Rh5Pt4 (space group I4/mmm) was studied in PBEsol, where its volume equals 14.2 Å³/atom.

Within HSE06, wolframite-type ScTaO4 (space group P2/c) (+1.2% uniaxial strain along [010]) is found to have a volume of 11.7 Å³/atom.

W3Ti2Si2C7 (space group R3m) was studied in PET-OMat-S (machine-learned potential), where its volume equals 12.3 Å³/atom.

Within rev-vdW-DF2, PtTa2S4Se2 (space group C2/m) (at 1.5 GPa) is found to have a volume of 19.5 Å³/atom.

Sr2Ag2PSb (space group P-6m2) (at 0.5 GPa) was studied in MACE-MPA-0 (machine-learned potential), where its volume equals 25.9 Å³/atom.

Within PBEsol, La4N2O3 (space group C2/m) (+2.4% biaxial strain in the (001) plane) is found to have a volume of 19.2 Å³/atom.

Within r²SCAN, Al3Mo5 (space group Imm2) is found to have a volume of 15.3 Å³/atom.

Within rev-vdW-DF2, ZrS2O8 (space group C2/m) is found to have a volume of 13.1 Å³/atom. In the lab, ZrS2O8 (Pnma) shows a volume of 11.60 Å³/atom (diffraction).

Within LDA, Zr3Ga (space group Pm-3m) is found to have a volume of 19.2 Å³/atom.

ordered InTe0.5Se0.5 (space group Fmmm) (-0.75% biaxial strain in the (010) plane) was studied in PBEsol, where its volume equals 28.3 Å³/atom.

BAlN2 (space group Pca21) (-1.5% biaxial strain in the (001) plane) was studied in TPSS, where its volume equals 7.8 Å³/atom.

Within HSE06, LiAgPb2Te2F2 (space group P-4m2) is found to have a volume of 22.5 Å³/atom.

Within PET-MAD-S 1.6 (machine-learned potential), Zr6PdSe2 (space group P-62m) is found to have a volume of 20.1 Å³/atom.

Within r²SCAN, TiVFeCo (space group F-43m) is found to have a volume of 12.6 Å³/atom.

Within r2SCAN+D3(BJ), ordered Hf0.5Zr0.5TiVRu (space group P-4m2) is found to have a volume of 16.2 Å³/atom.

Within HSEsol, TiRuCoAl (space group Pmmm) is found to have a volume of 12.6 Å³/atom.

ordered Cu2Sn0.5Ge0.5Te3 (space group Cm) (+1% uniaxial strain along [010]) was studied in PET-OMat-S (machine-learned potential), where its volume equals 28.6 Å³/atom.

Within HSE06+D3, rhombohedral Bi2Te3 (space group R-3m) (+2.4% uniaxial strain along [0001]) is found to have a volume of 35.1 Å³/atom. Experiment gives unstrained Bi2Te3 (R-3m) a volume of 33.95 Å³/atom (diffraction).

Within PET-OMAD-S (machine-learned potential), pyrochlore Bi2Sn2O7 (space group Fd-3m) (+1% biaxial strain in the (110) plane) is found to have a volume of 13.8 Å³/atom.

Within MACE-MPA-0 (machine-learned potential), Zr4FeNiAs2 (space group Pm) is found to have a volume of 17.7 Å³/atom.

ZrIr6Al (space group P4/mmm) was studied in MACE-MPA-0 (machine-learned potential), where its volume equals 15.2 Å³/atom.

Ir2Rh3Ag (space group P3m1) (-0.75% uniaxial strain along [0001]) was studied in PET-MAD-S 1.6 (machine-learned potential), where its volume equals 14.4 Å³/atom.

Cs2AuBi (space group Cmcm) (+1.5% biaxial strain in the (100) plane) was studied in MACE-MPA-0 (machine-learned potential), where its volume equals 46.7 Å³/atom.

ordered Ta1.5Nb1.5W2Mo2 (space group Amm2) (Amm2 order with 67% unlike pairs) was studied in PET-OMat-S (machine-learned potential), where its volume equals 16.9 Å³/atom.